Compound	Method	Volume [Å³/atom]	expt.
tetragonal hafnium oxide	DFT-PBEsol	10.9	HfO2 (P21/c): volume 11.53 Å³/atom (diffraction)